DFT results

Crystal & Symmetry & Case & Method & Mean atomic volume [Å³/atom] & lab value \\
\hline
Sn$_4$AsI$_3$Br$_2$ & C2/m & - & DFT-r2SCAN & 36.6 & - \\
B20 RuGe & P213 & - & DFT-HSE06 & 14.1 & - \\
O$_{9}$Se$_{4}$ & No. 148 & under biaxial strain of -3% in the (0001) plane & optB88-vdW & 12.1 & - \\
MoPdTi$_{2}$ & No. 225 & - & DFT-r2SCAN & 15.4 & - \\
Nb3Sb & Pm-3n & +2.4% biaxial strain in the (110) plane & PET-MAD-S 1.6 (machine-learned potential) & 19.1 & unstrained Nb3Sb (Pm-3n): volume = 18.24 Å³/atom (diffraction) \\
BiSb$_{3}$Sc$_{4}$Te$_{4}$ & No. 107 & - & PET-OMat-S (machine-learned potential) & 27.3 & - \\
CoNi$_{3}$ & No. 166 & under biaxial strain of +1.6% in the (0001) plane & DFT-r2SCAN & 10.8 & - \\
MgO$_{2}$Zn & No. 65 & - & PET-MAD-S 1.6 (machine-learned potential) & 12.3 & - \\
HfN$_{6}$Nb$_{3}$Ta$_{2}$ & No. 187 & - & DFT-r2SCAN & 10.8 & - \\
In$_{2}$S$_{2}$Te & No. 109 & - & optPBE-vdW & 32.7 & - \\
AlGa$_{3}$Sb$_{4}$ & No. 115 & - & optB88-vdW & 30.0 & - \\
Cu$_{5}$Pd & No. 65 & - & HISS & 12.5 & - \\